DFT results

Task: estimate the SevenNet-0+D3(BJ) (machine-learned potential) result for F6NO2Ru (space group Cmmm) (external pressure of 6 GPa).
Answer: volume 12 Å³/atom

Task: estimate the DFT-r2SCAN result for O8Sc3Y (space group Cm) ((010) plane strained biaxially by +0.8%).
Answer: largest Sc–ligand distance in the first coordination shell 2.307 angstrom and (010) out-of-plane strain -0.845 %

When NbAs (I41md) is measured, the bulk modulus is 180 GPa (tetragonal, high-pressure XRD).
Q: What does PET-OMAD-S (machine-learned potential) give for NbAs (space group I41md)?
A: The bulk elastic modulus is 155 GPa.

Task: estimate the DFT-r2SCAN result for Fr2MnCl6 (space group Fm-3m) (remark: doubtful).
Answer: hole effective mass (harmonic mean over directions) 2.914 m_e

Q: What does DFT-r2SCAN give for AuGa5Te8 (space group P-42m)?
A: The volumetric mass density is 5.966 g cm⁻³, the mean NN distance is 2.639 angstrom, the length of lattice vector a is 5.957 angstrom, the unit-cell parameter c is 12.28 angstrom and the average of the 4 shortest interatomic distances from the Au site is 2.726 angstrom.

Task: estimate the WC result for AlAsB3P3 (space group Amm2) (external pressure of 3 GPa).
Answer: volume 14 Å³/atom

Q: What does WC give for PRbZn (space group P6_3/mmc)?
A: The volume is 26 Å³/atom.

Q: What does DFT-r2SCAN give for ordered Cd0.6Mg0.4Se0.2Te0.8 (space group I-4m2)?
A: The static dielectric constant is 9.

Q: What does r2SCAN+D3(BJ) give for OSSb2Te (space group C2/m)?
A: The Te–neighbour distance averaged over the 3 closest atoms is 2.953 angstrom.

Task: estimate the DFT-PBEsol result for SrCu2Te2 (space group I4/mmm).
Answer: volume 23 Å³/atom

Task: estimate the DSH result for ordered Mg0.5Zn0.5Se0.5Te0.5 (space group R3m) ((0001) plane strained biaxially by -1.6%).
Answer: calculated lowest direct band-gap energy E_dir 2.842 eV

Q: What does rVV10 give for AuGdSTe (space group R-3m)?
A: The density of states within about 0.2 eV of the Fermi energy is 2.072 states/eV per atom, the spin polarization near E_F is -97.92 %, the Voigt–Reuss–Hill shear modulus is 8.53 GPa, the modulus of elasticity (Hill average) is 24.04 GPa, the elastic stiffness c11 is 78.46 GPa and the elastic stiffness c12 is 62.87 GPa.